Within harmonic phonons (r2SCAN+U, with PBEsol+U's Born charges), CuNi$_{4}$O$_{5}$ (space group Cmcm, no. 63) is found to have a lowest optical phonon at Γ (negative if imaginary) by r2SCAN+U of 17 cm⁻¹, a mean phonon frequency by r2SCAN+U of 324 cm⁻¹, a zero-point energy by r2SCAN+U of 60.2 meV per atom, a top of the phonon spectrum by r2SCAN+U of 582 cm⁻¹ and a harmonic heat capacity per volume at 298 K by r2SCAN+U of 3.58 MJ/(m³·K).
Within r2SCAN+U, harmonic, delafossite LaCuO2 (space group R-3m) is found to have a lowest optical phonon at Γ (negative if imaginary) by r2SCAN+U of 114 cm⁻¹, a highest phonon at Γ without the LO shift by r2SCAN+U of 637 cm⁻¹, a lowest phonon among the waves that double the cell (negative if imaginary) by r2SCAN+U of 23 cm⁻¹, a most imaginary phonon (negative, or 0 if there is none) by r2SCAN+U of 0 cm⁻¹, a top of the phonon spectrum by r2SCAN+U of 701 cm⁻¹ and a mean phonon frequency by r2SCAN+U of 267 cm⁻¹. In the lab, LaCuO2 (R-3m) shows a highest zone-centre phonon of 652 cm⁻¹ (3-layer polytype, powder, Raman).
Ti$_{2}$WO$_{6}$ (space group P$\bar{3}$1m, no. 162) was studied in harmonic phonons (r2SCAN+U, with PBEsol+U's Born charges), where its lowest optical phonon at Γ (negative if imaginary) by r2SCAN+U equals 58 cm⁻¹, its mean phonon frequency by r2SCAN+U equals 377 cm⁻¹, its zero-point energy by r2SCAN+U equals 70.2 meV per atom, its top of the phonon spectrum by r2SCAN+U equals 735 cm⁻¹ and its harmonic heat capacity per volume at 298 K by r2SCAN+U equals 2.91 MJ/(m³·K).
Within r2SCAN+U, harmonic, Co$_{2}$AuO$_{4}$H (space group R$\bar{3}$m, no. 166) is found to have a lowest optical phonon at Γ (negative if imaginary) by r2SCAN+U of 59 cm⁻¹, a highest phonon at Γ without the LO shift by r2SCAN+U of 1354 cm⁻¹, a lowest phonon among the waves that double the cell (negative if imaginary) by r2SCAN+U of -717 cm⁻¹, a most imaginary phonon (negative, or 0 if there is none) by r2SCAN+U of -744 cm⁻¹ and a top of the phonon spectrum by r2SCAN+U of 1837 cm⁻¹.
Within harmonic phonons (r2SCAN+U, with PBEsol+U's Born charges), Fe2O3 (space group C2/m) (element: Fe) is found to have a lowest optical phonon at Γ (negative if imaginary) by r2SCAN+U of 109 cm⁻¹, a highest phonon at Γ without the LO shift by r2SCAN+U of 714 cm⁻¹, a lowest phonon among the waves that double the cell (negative if imaginary) by r2SCAN+U of 67 cm⁻¹, a most imaginary phonon (negative, or 0 if there is none) by r2SCAN+U of 0 cm⁻¹, a top of the phonon spectrum by r2SCAN+U of 760 cm⁻¹ and a mean phonon frequency by r2SCAN+U of 366 cm⁻¹. Measurements on Fe2O3 (corundum-type alpha, R-3c) find a highest zone-centre phonon of 614 cm⁻¹ (powder, Raman).
Within harmonic phonons (r2SCAN+U, with PBEsol+U's Born charges), Ca2Cu3O5 (space group Cmmm) (element: Ca) is found to have a lowest optical phonon at Γ (negative if imaginary) by r2SCAN+U of 40 cm⁻¹, a highest phonon at Γ without the LO shift by r2SCAN+U of 647 cm⁻¹, a lowest phonon among the waves that double the cell (negative if imaginary) by r2SCAN+U of 16 cm⁻¹, a most imaginary phonon (negative, or 0 if there is none) by r2SCAN+U of 0 cm⁻¹, a top of the phonon spectrum by r2SCAN+U of 684 cm⁻¹ and a mean phonon frequency by r2SCAN+U of 301 cm⁻¹.
delafossite copper aluminum dioxide (space group R$\bar{3}$m, no. 166) (element: Cu) was studied in r2SCAN+U, harmonic, where its lowest optical phonon at Γ (negative if imaginary) by r2SCAN+U equals 148 cm⁻¹, its highest phonon at Γ without the LO shift by r2SCAN+U equals 768 cm⁻¹, its lowest phonon among the waves that double the cell (negative if imaginary) by r2SCAN+U equals 71 cm⁻¹, its most imaginary phonon (negative, or 0 if there is none) by r2SCAN+U equals 0 cm⁻¹, its top of the phonon spectrum by r2SCAN+U equals 880 cm⁻¹ and its mean phonon frequency by r2SCAN+U equals 418 cm⁻¹. Experiment gives it a highest zone-centre phonon of 767.2 cm⁻¹ (rhombohedral delafossite, Raman spectroscopy).
TlCuO (space group I$\bar{4}$m2, no. 119) was studied in r2SCAN+U, harmonic, where its lowest optical phonon at Γ (negative if imaginary) by r2SCAN+U equals 9 cm⁻¹, its highest phonon at Γ without the LO shift by r2SCAN+U equals 553 cm⁻¹, its lowest phonon among the waves that double the cell (negative if imaginary) by r2SCAN+U equals -6 cm⁻¹ and its top of the phonon spectrum by r2SCAN+U equals 575 cm⁻¹.